Formula & Symmetry & Case & experiment & Method & Remark & Result \\
\hline
monoclinic VTaH & #8 & - & - & PW91 & - & density of states within about 0.2 eV of the Fermi level 0.618 states/eV per atom; mean Fermi velocity 4.498 10⁵ m/s \\
rhombohedral Zn5MgO6 & #146 & at 6 GPa & - & optB88-vdW & - & volume 12 Å³ per atom \\
hexagonal Ba3NaN & #194 & -2% biaxial strain in the (10-10) plane & - & PET-OMat-S (machine-learned potential) & - & volume 43 Å³ per atom \\
monoclinic Bi3SbTe6 & #12 & - & - & PET-OMat-S+D3(BJ) (machine-learned potential) & - & bulk modulus 38 GPa \\
orthorhombic manganese arsenide & - & - & a = 5.723, b = 3.672, c = 6.367 Å (diffraction, on the paper's own axes); MnAs (P63/mmc): density 6.18 g/cm³ & GGA-PBE & not the ground state & density 7.040 g/cm³; mean distance to the nearest neighbour 2.436 Å; lattice constant a 5.623 Å; lattice constant b 3.539 Å; lattice constant c 6.158 Å; mean distance from the Mn site to its 6 nearest neighbours 2.517 Å \\
tetragonal Pb2ScSbO6 & #123 & - & - & GGA-PBE & - & lowest optical phonon at the zone centre (negative if imaginary) -134.0 cm⁻¹ \\
Rb2CuBiCl6 & P-3m1 & - & - & GGA-PBE & - & theoretical band gap 2.0 eV \\
orthorhombic NiCoB & #46 & -1.5% biaxial strain in the (001) plane & - & GGA-PBE & - & density of states within about 0.2 eV of the Fermi level 1.040 states/eV per atom; spin polarisation near the Fermi level -37.91 %; largest spin moment on one atom 0.491 μB; energy relative to the unstrained cell 4.897 meV/atom; mean in-plane stress, positive in tension -6.054 GPa \\
CaBaSn2O6 & P4/mmm & - & - & GGA-PBE & - & formation energy -2.1 eV per atom \\
trigonal AlGaInP3 & #156 & -3% biaxial strain in the (0001) plane & - & GGA-PBE & - & theoretical smallest direct gap 1.111 eV \\
K3AgCr2O8 & P-3m1 & - & - & GGA-PBE & doubtful & mean electron effective mass 3.08 electron masses \\
Cd3S2Se & P-3m1 & - & - & MACE-MPA-0 (machine-learned potential) & - & formation energy -0.5 eV per atom \\
Ca3AsPO8 & R3m & - & - & GGA-PBEsol & - & volume 12 Å³ per atom \\
tetragonal AlMnBi2O6 & #123 & at 8 GPa & - & r²SCAN & doubtful & net magnetic moment 0.4 μB per atom \\
rhombohedral GaIn3O6 & #155 & R32 order with 38% unlike pairs & - & PBEsol+D3(BJ) & doubtful: it includes the strain energy of another functional's geometry & energy relative to the R3 order 1.018 meV/atom \\
rhombohedral antimony telluride & #166 & - & volume 31.97 Å³/atom (302 K, diffraction) & DFT-LDA & - & volume 31 Å³ per atom \\
trigonal Mo2SSe2Te & #156 & -2.25% uniaxial strain along [0001], other dimensions held & - & B3LYP & - & theoretical smallest direct gap 1.630 eV \\
tetragonal TiZrSr2O6 & #127 & - & - & GGA-PBEsol & doubtful & hole mass (harmonic mean over directions) 1.033 m_e \\
orthorhombic SnTi2Ba3O9 & #65 & - & - & GGA-PBEsol & doubtful & mean electron effective mass 1.41 electron masses \\
Pt3In2 & P63/mmc & -2.25% uniaxial strain along [0001], other dimensions held & - & rev-vdW-DF2 & doubtful & density of states within about 0.4 eV of the Fermi level 0.197 states/eV per atom \\
Sb2Te2Se & - & sheet & - & PBE+D4 & - & electron affinity 4.1 eV \\
trigonal VTa5C6 & #164 & - & - & PET-MAD-S 1.6 (machine-learned potential) & - & elastic constant C44 208.5 GPa \\
cubic W2Zr & #227 & -1.2% uniaxial strain along [111] & - & EAM (force field) & - & energy relative to the unstrained cell 2.258 meV/atom; uniaxial stress, positive in tension -3.262 GPa \\
RbScMnF6 & Imma & - & - & PBE+U & - & volume 18 Å³ per atom \\
orthorhombic AlB3N4 & #44 & - & - & PBE+D3(BJ) & without LO-TO splitting & highest zone-center phonon frequency 1525 cm⁻¹ \\
germanium selenide & - & 2D form & - & GGA-PBEsol & - & lowest optical phonon at the zone centre (negative if imaginary) 75.17 cm⁻¹ \\
Mo3VSeTe7 & - & 2D form & - & rev-vdW-DF2 & - & density of states within about 0.2 eV of the Fermi level 0.382 states/eV per atom \\
Sn2SO & - & 2D form & - & RPBE & - & theoretical band gap 1.6 eV \\
cubic SnHgLi2 & #216 & - & - & GGA-PBEsol & - & volume 19 Å³ per atom \\
orthorhombic antimony & #64 & - & Sb (R-3m): volume 29.99 Å³/atom (78 K, diffraction) & DFT-LDA & - & volume 29 Å³ per atom \\
MnRuCo2Pb2 & P-3m1 & - & - & revPBE & - & net magnetic moment 0.9 μB per atom \\
PdNi3 & R-3m & - & - & PW91 & - & density of states within about 0.2 eV of the Fermi level 1.562 states/eV per atom; mean Fermi velocity 2.629 10⁵ m/s; spin polarisation near the Fermi level -75.70 %; largest spin moment on one atom 0.731 μB \\